{"compound": "Ta2Ni5Pd5", "space_group": "Pmmm", "method": "PET-OMat-S (machine-learned potential)", "remark": "without LO-TO splitting", "top optical phonon [cm⁻¹]": 227}
{"compound": "platinum(IV) fluoride", "space_group": "I41md, #109", "system": "-0.75% uniaxial strain parallel to [110]", "method": "BLYP", "remark": "doubtful: the cells may differ in a second way, such as a distortion that only some of them made, so their differences needn't come from the stated change", "mean electron mass [electron masses]": 4.50}
{"compound": "Mg4CuPdGe2", "space_group": "P-6m2, #187", "method": "PET-MAD-S 1.6 (machine-learned potential)", "volume [Å³ per atom]": 17.8}
{"compound": "Pt4Co4Ge", "space_group": "I4/mmm, #139", "method": "PBEsol", "net moment [μB per atom]": 0.82}
{"compound": "PbCdS2", "space_group": "P3m1, #156", "method": "HSE06@PBE", "computed band gap [eV]": 1.83}
{"compound": "MnCoP", "space_group": "P4/nmm", "method": "PBEsol", "volume [Å³ per atom]": 11.0, "experiment": "MnCoP (Pnma): volume = 11.63 Å³/atom (diffraction)"}
{"compound": "CaAgTeF", "space_group": "P4/nmm, #129", "method": "TASK", "remark": "doubtful", "hole mass (harmonic mean over directions) [m_e]": 0.602}
{"compound": "Pb3Cl2Br4", "space_group": "P-3m1, #164", "method": "r2SCAN+rVV10", "computed band gap [eV]": 2.91}
{"compound": "Al2SSe2", "space_group": "I41md, #109", "system": "under an applied pressure of 2 GPa", "method": "TM", "hole mass (harmonic mean over directions) [m_e]": 0.472}
{"compound": "Ca2SnSiP4", "space_group": "I-4", "method": "SCAN0", "computed band gap [eV]": 2.98}
{"compound": "CaZnCdTeO6", "space_group": "R3, #146", "method": "r2SCAN", "median energy of the optical transitions [eV]": 9.476}
{"compound": "ordered Ca2IrNiAl0.5Ga0.5", "space_group": "C2, #5", "method": "HSE06", "remark": "doubtful: it includes the strain energy of another functional's geometry", "energy of formation [eV per atom]": -0.46}
{"compound": "antiperovskite Ba3SnO", "system": "+3.6% biaxial strain parallel to (110)", "method": "LDA", "volume [Å³ per atom]": 31.8, "experiment": "unstrained Ba3SnO (Pm-3m): volume = 32.34 Å³/atom (diffraction)"}
{"compound": "tetragonal CrB", "space_group": "I41/amd", "system": "at 10 GPa", "method": "PBEsol", "density of states within about 0.2 eV of the Fermi level [states/eV per atom]": 0.503}
{"compound": "cesium hexafluoroaurate(V)", "space_group": "R-3, #148", "method": "r2SCAN", "volume [Å³ per atom]": 17.8}
{"compound": "Ag4Ge", "space_group": "P4/nbm, #125", "method": "PET-OMAD-S (machine-learned potential)", "bulk modulus [GPa]": 97}
{"compound": "ordered PbZn0.5Hg0.5Te2", "space_group": "P2/m, #10", "system": "under an applied pressure of 3 GPa", "method": "r2SCAN", "lattice constant a [Å]": 7.479, "lattice constant b [Å]": 4.306, "lattice constant c [Å]": 7.515, "density [g/cm³]": 8.661, "mean distance to the nearest neighbour [Å]": 2.977, "shortest distance from Hg to its first shell of neighbours [Å]": 2.993}
{"compound": "Pb2CdSnTe4", "space_group": "P4mm, #99", "system": "P4mm-type order, 29% pairs of dissimilar atoms", "method": "LDA", "remark": "doubtful", "density of states within about 0.4 eV of the Fermi level [states/eV per atom]": 0.225}
{"compound": "MnGa4", "space_group": "Im-3m, #229", "system": "+1% biaxial strain parallel to (110)", "method": "LDA", "remark": "not the ground state", "density of states within about 0.2 eV of the Fermi level [states/eV per atom]": 0.591, "spin polarisation near the Fermi level [%]": 19.56, "largest spin moment on one atom [μB]": 0.266, "energy relative to the unstrained cell [meV/atom]": 2.385, "mean in-plane stress, positive in tension [GPa]": 2.340, "experiment": "unstrained MnGa4 (cubic PtHg4 type, Im-3m): ordered moment = 0.8 μB (for Mn, 1.5 K, neutron powder diffraction)"}
{"compound": "TlAlPAs", "space_group": "I41md, #109", "method": "PBEsol+D3", "volume [Å³ per atom]": 19.9}
{"compound": "MnPd2Al4", "space_group": "R-3m, #166", "system": "NSP calculation", "method": "HISS", "remark": "doubtful: it includes the strain energy of another functional's geometry", "energy relative to the ferromagnetic start [meV per Mn atom]": 1851}
{"compound": "hexagonal Ti3Sn", "method": "PET-OMat-S (machine-learned potential)", "energy of formation [eV per atom]": -0.31}
{"compound": "SiO2", "space_group": "P6222", "method": "MACE-MPA-0+D3(BJ) (machine-learned potential)", "energy relative to the P1 structure [meV/atom]": -50.89}
{"compound": "PdCo3B2", "space_group": "Fmm2", "method": "PBEsol", "net moment [μB per atom]": 0.45}